DFT results

compound  space group  system  method  atomic volume [Å³/atom]  expt.
cubic HfNi2Sb  Fm-3m  -  DFT-LDA  14.6  -
hexagonal Sn4C2TeSe  P-6m2  at 6 GPa  PET-OMAD-S (machine-learned potential)  18.6  -
CsKHgPb  Ama2  -  r2SCAN meta-GGA  43.6  -
cubic Be5Fe  F-43m  spins alternating (111) planes  r2SCAN meta-GGA  8.5  -
tetragonal Sn2CdS3  I4/mmm  I4mm order  MACE-MPA-0 (machine-learned potential)  24.4  -
rhombohedral AgCO3  R-3c  +2% biaxial strain in the (0001) plane  DFT (PBEsol)  11.3  -
TaW3C2N2  Cm  -0.8% uniaxial strain along [001]  r2SCAN meta-GGA  10.4  -
trigonal ScGaAlN3  P3m1  -  DFT (PBEsol)  9.7  -
HfPd2In  P4/mmm  -  MS-PBEl  17.9  -
Ni3Cu7  Cm  -  DFT (PBEsol)  11.0  -
LaPdAl  P-6m2  -  AM05  22.7  -
In2Se5  Cc  -3% uniaxial strain along [100]  MACE-MPA-0+D3(BJ) (machine-learned potential)  27.5  -
tetragonal Y2Sc2O  P4/mmm  -  DFT (PBEsol)  20.8  -
trigonal discandium carbide (Sc2C)  P-3m1  -  r2SCAN+rVV10  17.9  -
cubic Ba2TiSnO6  Fm-3m  -2.25% biaxial strain in the (001) plane  rigid-ion Morse (force field)  13.1  -
NiAs-type vanadium monosulfide  -  at 7.5 GPa  vdW-DF3-opt1  12.5  VS (P63/mmc) at ambient pressure: volume = 14.21 Å³/atom (diffraction)
tetragonal BaCu2O2  I4_1/amd  -1.5% biaxial strain in the (110) plane  DFT-LDA  15.3  unstrained BaCu2O2 (I41/amd): volume = 16.48 Å³/atom (diffraction)
tetragonal Hf3MoC4  I4/mmm  -  DFT (PBEsol)  11.6  -
tetragonal Ni6AlTe2  I4mm  -1.5% uniaxial strain along [001]  r2SCAN meta-GGA  14.3  -
Hf6NiPt  Pm-3  -  DFT-LDA  18.1  -
monoclinic gallium sesquisulfide  Cc  +3.6% biaxial strain in the (001) plane  PET-OMat-S (machine-learned potential)  24.3  unstrained Ga2S3 (Cc): volume = 21.34 Å³/atom (294 K, diffraction)
trigonal Li3AgLu4S8  P-3m1  -  r2SCAN meta-GGA  19.9  -
hexagonal Ni7Sn  P-6m2  -  DFT (PBEsol)  11.5  -
tetragonal ordered AlAs0.75Sb0.25  P-4m2  -  r2SCAN meta-GGA  24.4  -